DFT results

compound  symmetry  system  method  result  measured
MgCN2  I-42d  -  optB86b-vdW  mean atomic volume 13.7 Å³/atom  -
tetragonal MoCrN  P4/nmm, no. 129  -  HSE12s  density of electronic states g(E) within roughly 0.2 eV on either side of the Fermi level 0.340 states/eV per atom; Hill-averaged shear modulus GH 171.1 GPa; Young's modulus (Voigt–Reuss–Hill average) 442.1 GPa; elastic stiffness coefficient c11 666.5 GPa; elastic stiffness coefficient c12 313.7 GPa; elastic stiffness coefficient c13 157.2 GPa  -
tetragonal ordered Zn0.5Mg0.5S  P4/mmm, no. 123  -  PET-OMAD-S (machine-learned potential)  E_f -1.02 eV atom⁻¹  -
orthorhombic Ca2ZnNi2  Immm, no. 71  +1.6% biaxial strain in the (100) plane, other dimensions held  MS2  density of electronic states g(E) within roughly 0.2 eV on either side of the Fermi level 0.502 states/eV per atom  -
tetragonal LuZrTi4Co6  I4/mmm, no. 139  -  r2SCAN meta-GGA  net magnetic moment μ 0.41 Bohr magnetons per atom  -
orthorhombic V6AlZn  Amm2, no. 38  -  DFT (PBEsol)  E_f -0.06 eV atom⁻¹  -
Mg2ZnHg3Se3Te3  Cm  -  mTASK  conduction-band effective mass 0.12 m₀  -
AgInGeTe3S  P1  -  DFT (PBEsol)  E_f -0.17 eV atom⁻¹  -
tetragonal Ta2WZn  P4/mmm, no. 123  -  r2SCAN meta-GGA  mean atomic volume 16.4 Å³/atom  -
cubic Cd3PbS4  Pm-3m, no. 221  -  BLYP  bulk modulus K 54 GPa  -
tetragonal ordered Mo0.5W0.5Se3  P4/n, no. 85  -  MS0  E_f -0.08 eV atom⁻¹  -
hcp Ru  P63/mmc  +1% uniaxial strain along [1-100]  GFN1-xTB (tight binding)  mean atomic volume 14.2 Å³/atom  unstrained Ru (P63/mmc): volume 13.55 Å³/atom (diffraction)